- trigonal RhCuAl in P3m1, #156: MACE-MPA-0 (machine-learned potential) arithmetic mean of the Voigt and Reuss shear moduli 55.06 GPa, isotropic Young's modulus in the Voigt–Reuss–Hill (VRH) scheme 145.7 GPa, elastic modulus C11 208.4 GPa, elastic modulus C12 90.06 GPa, elastic modulus C13 94.77 GPa, elastic modulus C33 265.5 GPa
- rock salt lithium iodide: MACE-MPA-0 (machine-learned potential) arithmetic mean of the Voigt and Reuss shear moduli 12.14 GPa, isotropic Young's modulus in the Voigt–Reuss–Hill (VRH) scheme 30.14 GPa, elastic modulus C11 30.68 GPa, elastic modulus C12 13.78 GPa, elastic modulus C44 15.48 GPa, ν (Hill average) 0.241; vs expt.: shear modulus = 10.89 GPa (rock salt, single crystal, 295 K, Hill average of single-crystal constants, ultrasonic pulse), Young's modulus = 27.45 GPa (NaCl structure, polycrystal, 298 K, Voigt-Reuss-Hill average of single-crystal constants, from single-crystal elastic constants), C11 = 28.5 GPa (NaCl type, 298 K, adiabatic), C12 = 14 GPa (single crystal, 298 K), C44 = 14.2 GPa (at room temperature), Poisson's ratio = 0.262 (NaCl structure, polycrystal, 298 K, Voigt-Reuss-Hill average of single-crystal constants, from single-crystal elastic constants)